With DFT-PBE, we obtain for the (11-20) face of hexagonal tantalum phosphide (TaP) (P-6m2) (t_film = 8.3 Å) a work function Φ of 4.2 eV.

Calculations on monoclinic PbSnSTe (Cm) with PBE0 yield a calculated band gap of 1.0 eV.

With DFT-PBE, we obtain for the (001) surface of TiRuGe (P4/nmm) (18.2 Å film) a density of electronic states g(E) within roughly 0.2 eV on either side of the Fermi level of 0.445 states/eV per atom.

With PBE+D3(BJ), we obtain for Ga substituting for Al in InAlO3 (R3c) (1 in 8) (remark: doubtful: it includes the strain energy of another functional's geometry) an energy of substitution of 2.9 eV.

Calculations on a sheet of SnGeS2TeSe with PET-MAD-S 1.6 (machine-learned potential) yield a mixing energy relative to isostructural SnGeS2Se2 and SnGeS2Te2 sheets of 7.330 meV/atom.

With DFT (LDA), we obtain for zinc-blende SiGe(110) surface (H-passivated thin film, t = 9.8 Å) a valence band maximum below the vacuum level of 4.3 eV.

Calculations on trigonal intermetallic Au3AgIn(11-20) surface (P3m1) (t_film = 9.2 Å) with DFT-PBE (remark: doubtful: the k-mesh, or the interpolation on it, may be too coarse) yield a density of electronic states g(E) within roughly 0.2 eV on either side of the Fermi level of 0.367 states/eV per atom.

With PET-OMat-S (machine-learned potential), we obtain for a neutral silicon-on-cobalt antisite defect (Si(Co)) in rhombohedral iridium cobalt silicide (IrCoSi4) (R-3m) (24-atom host supercell, chemical potentials taken from the elemental phases) an energy of formation of 2.7 eV.

With DFT (LDA), we obtain for a sheet of FeOCl-type titanium nitride bromide (layer count 2) a cleavage energy Ecl of 0.2 J m⁻².

Calculations on hcp Co (P63/mmc) with DFT-PBEsol yield a volume of 10 Å³/atom. Measurements on it find a volume of 11.08 Å³/atom (diffraction).

Calculations on rhombohedral Li2Sc2TeSe3 (R3m) with revPBE yield a hole effective mass (harmonic mean over directions) of 0.871 m0.

Calculations on the (11-20) face of trigonal magnesium zinc oxide (MgZnO2) (P3m1) (t_film = 4.9 Å) with DFT (LDA) yield an EA of 3.9 eV.

With rev-vdW-DF2, we obtain for monoclinic Ti4CN3 (C2/m) a density of electronic states g(E) within roughly 0.2 eV on either side of the Fermi level of 0.367 states/eV per atom.

Calculations on monoclinic In2Ga2BAlAs6 (Cm) with optB88-vdW yield an energy relative to the composition-weighted average of In2Ga3AlAs6 and In2B3AlAs6 in their Cm forms of 7.253 meV/atom.

With PET-OMat-S (machine-learned potential), we obtain for the (010) face of monoclinic bismuth indium sulfide (BiInS3) (P2_1/m) (t_film = 3.9 Å) a specific surface energy of 0.2 J m⁻².

With PET-OMat-S+D3(BJ) (machine-learned potential), we obtain for trigonal InGaSeTe (P3m1) a bulk modulus B of 28 GPa.

Calculations on alpha-molybdenum disilicide(001) surface (I4/mmm) (t_film = 15.6 Å) with SevenNet-0 (machine-learned potential) yield a specific surface energy of 1.2 J m⁻².

With DFT-PBEsol, we obtain for rhombohedral zirconium molybdenum silicide (Zr3Mo3Si2) (R32) ((0001) biaxial strain ε = -2% (a {111} plane of the underlying cubic structure)) a density of electronic states g(E) within roughly 0.4 eV on either side of the Fermi level of 0.980 states/eV per atom.

With MACE-MPA-0 (machine-learned potential), we obtain for orthorhombic copper aluminum hydride (CuAlH4) (Cmmm) a volume of 8 Å³/atom.

Calculations on cubic gallium phosphide(110) surface (t_film = 3.9 Å) with PBE+D3(BJ) yield a valence band maximum below the vacuum level of 5.5 eV. As measured, it has an ionisation energy of 6.01 eV ((110) face).

With DFT-PBE, we obtain for the (11-20) face of trigonal titanium molybdenum carbide (TiMoC) (P3m1) (t_film = 7.5 Å) an average nearest-neighbor distance of 2.057 Å, a distance between the top and bottom atomic planes of the slab of 5.985 Å and a minimum interatomic distance of 1.991 Å.

With DFT-PBE, we obtain for the (010) face of orthorhombic niobium tungsten silicide (Nb3WSi8) (Immm) (t_film = 8.1 Å) a specific surface energy of 1.9 J m⁻².

Calculations on Sn substituting for Ga (next to 3 Ge and 1 Se) in Ga2GeSe (R3m) (1 in 32) with PBE+D3(BJ) yield a lattice parameter along the a axis of 4.135 Å, a lattice constant c of 19.77 Å, a mean distance between the dopant and its 4 nearest neighbours of 2.626 Å and a volumetric strain based on volume per atom of 0.954 %.

Calculations on the (100) surface of SrAg2Sn2 (I4/mmm) (9.2 Å film) with DFT (LDA) (remark: doubtful) yield a density of electronic states g(E) within roughly 0.2 eV on either side of the Fermi level of 0.461 states/eV per atom.

With DFT-HSE06, we obtain for V substituting for Ti in TiMoTe4 (P-6m2) (25% V) a net spin magnetisation per cell of 1.205 Bohr magnetons and a largest atomic spin magnetic moment of 1.627 Bohr magnetons.

Calculations on a (11-20) film of Ga2AlP2Sb (thickness: approx. 8 Å, indexing: ordered cell, substitution: Bi for outermost Sb) with DFT-PBEsol yield an average nearest-neighbor distance of 2.392 Å, a thickness t measured between outermost atomic centres of 7.458 Å and a shortest interatomic distance between a substituted site and the remainder of the film of 2.674 Å.

Calculations on orthorhombic In3AlP3Sb (Amm2) with DFT-HSE06 yield a calculated band gap of 1.0 eV.

Calculations on a sheet of β-indium monoselenide (layer count 2) with r2SCAN+D3(BJ)-ATM+SOC yield a cleavage energy Ecl of 0.2 J m⁻².

Calculations on monoclinic Mo3ReS5TeSe2 (Pm) with rev-vdW-DF2 yield a calculated band gap of 0.0 eV.

Calculations on Cd substituting for Fe in LiNbO3-type InFeO3 (R3c) (25% Cd) with DFT-r2SCAN (remark: not the ground state) yield a mean distance between the dopant and its 6 nearest neighbours of 2.282 Å.

Calculations on a neutral lead-site vacancy (V(Pb)) in orthorhombic perovskite barium metaplumbate (30-atom host supercell, chemical potentials taken from the elemental phases) with MACE-MPA-0 (machine-learned potential) yield an energy of formation of 7.0 eV.

With DFT-PBE, we obtain for orthorhombic intermetallic AuCuIn(001) surface (Cmcm) (t_film = 11.3 Å) a work function Φ of 4.5 eV.